triclinic CdZn7SeTe7 [P1], Bi-for-Te substitution (Bi_Te) (site 2 of 7), site fraction 1/14 by AM05 -> calculated largest gap near E_F 0.607 eV, calculated HOMO-LUMO gap 0.000 eV
wurtzite-stannite Cu2CdSiS4, As-for-S substitution (As_S) (site 1 of 3), site fraction 1/16 by r²SCAN+D3(BJ) (remark: doubtful: the moment doesn't fit the electron count, so bands are partly filled on this k-mesh) -> calculated largest gap near E_F 1.208 eV, calculated HOMO-LUMO gap 0.000 eV; vs experiment: undoped Cu2CdSiS4 (orthorhombic, Pmn21): band gap 2.45 eV
triclinic In3Zn2Ga10P15 [P1], far configuration by DFT-HSE06 -> calculated largest gap near E_F 2.167 eV, calculated HOMO-LUMO gap 0.000 eV
rhombohedral YWN3 [R3c], P-for-N substitution (P_N), site fraction 1/24 by DFT-HSE06 -> calculated largest gap near E_F 1.989 eV, calculated HOMO-LUMO gap 1.989 eV
tetragonal MgZn2S3 [I-4m2], neutral Zn on the Mg site (Zn_Mg), cell size N_atoms = 30 by DFT-PBEsol -> calculated largest gap near E_F 2.276 eV, calculated HOMO-LUMO gap 2.276 eV
trigonal Sn3PtS4Se4 [P3m1], Sb-for-Sn substitution (Sb_Sn) (site 1 of 3), site fraction 1/9 by DFT-HSE06 -> calculated largest gap near E_F 0.570 eV, calculated HOMO-LUMO gap 0.000 eV
cubic ThRu4P12 [Im-3], As-for-P substitution (As_P), site fraction 1/24 by SCAN -> calculated largest gap near E_F 0.241 eV, calculated HOMO-LUMO gap 0.241 eV
triclinic Ga5PAs2Sb2 [P1], neutral P on the Ga site (P_Ga) (site 2 of 5), cell size N_atoms = 30 by DFT-HSE06 -> calculated largest gap near E_F 0.681 eV, calculated HOMO-LUMO gap 0.681 eV
monoclinic AgS2 [Cc], Cl-for-S substitution (Cl_S) (site 3 of 4), site fraction 1/32 by DFT-PBEsol -> calculated largest gap near E_F 0.923 eV, calculated HOMO-LUMO gap 0.239 eV
Zn8BS9 [Cm], middle pair by DFT (LDA) -> calculated largest gap near E_F 1.990 eV, calculated HOMO-LUMO gap 0.000 eV
zinc-blende AlAs [F-43m] by DFT-HSE06 -> calculated largest gap near E_F 2.122 eV, calculated HOMO-LUMO gap 2.122 eV; vs experiment: band gap 2.16 eV
monoclinic Sc3PdAg3O8 [C2/m], neutral missing Sc atom (v_Sc) (site 1 of 2), cell size N_atoms = 30 by r²SCAN+rVV10 -> calculated largest gap near E_F 0.335 eV, calculated HOMO-LUMO gap 0.000 eV
monoclinic SO3 [P2_1/c], H-for-O substitution (H_O) (site 1 of 3), site fraction 1/24 by HISS -> calculated largest gap near E_F 3.784 eV, calculated HOMO-LUMO gap 3.537 eV, total spin moment per cell 1 Bohr magnetons, largest atomic spin magnetic moment 0.196 Bohr magnetons
monoclinic Ga4Al3N7 [Cm], In-for-Ga substitution (In_Ga) (site 4 of 4), site fraction 1/8 by DFT-r2SCAN -> calculated largest gap near E_F 2.788 eV, calculated HOMO-LUMO gap 2.788 eV
rhombohedral Pb4SnSe5 [R-3m], S-for-Se substitution (S_Se) (site 2 of 3), doped with 5% sulfur by r²SCAN+rVV10 -> calculated largest gap near E_F 0.279 eV, calculated HOMO-LUMO gap 0.279 eV
rhombohedral KNaSr2Cl6 [R3] by DFT-HSE06 -> calculated largest gap near E_F 6.699 eV, calculated HOMO-LUMO gap 6.699 eV
monoclinic MnSbS2Br [C2/m] by DFT-r2SCAN -> calculated largest gap near E_F 1.208 eV, calculated HOMO-LUMO gap 1.208 eV
orthorhombic MgSe2 [Pnnm], neutral Se on the Mg site (Se_Mg), cell size N_atoms = 24 by DSH -> calculated largest gap near E_F 1.296 eV, calculated HOMO-LUMO gap 1.296 eV
trigonal MgCd4Zn3S8 [P3m1], As-for-S substitution (As_S) (site 5 of 8), site fraction 1/24 by ωB97X (remark: doubtful: differences from other cells or methods may come from unequal k-meshes, smearings or other settings) -> calculated largest gap near E_F 1.816 eV
argutite (GeO2), Se-for-Ge substitution (Se_Ge), doped with 12.5% selenium by DFT-PBEsol -> calculated largest gap near E_F 1.554 eV, calculated HOMO-LUMO gap 1.554 eV; vs experiment: undoped GeO2 (rutile, P42/mnm): band gap 4.68 eV (10 K, optical absorption)
MnCrAlO4 spinel [Imma], neutral missing Al atom (v_Al), cell size N_atoms = 28 by DD-r²SCANH -> calculated largest gap near E_F 2.024 eV, calculated HOMO-LUMO gap 0.648 eV, total spin moment per cell 11 Bohr magnetons, largest atomic spin magnetic moment 4.220 Bohr magnetons
tetragonal PbTiO3 [P4mm], Ag-for-Ti substitution (Ag_Ti), site fraction 1/8 by RS-DDH -> calculated largest gap near E_F 1.914 eV, calculated HOMO-LUMO gap 0.000 eV
NaBiZr2O6 [C2/m], neutral Zr vacancy, 30-atom cell by HISS -> calculated largest gap near E_F 3.050 eV, calculated HOMO-LUMO gap 3.050 eV
α-CdP2 by DFT-HSE06 -> calculated largest gap near E_F 2.113 eV, calculated HOMO-LUMO gap 2.113 eV; vs experiment: CdP2 (P43212): band gap 2.02 eV (single crystal, 293 K)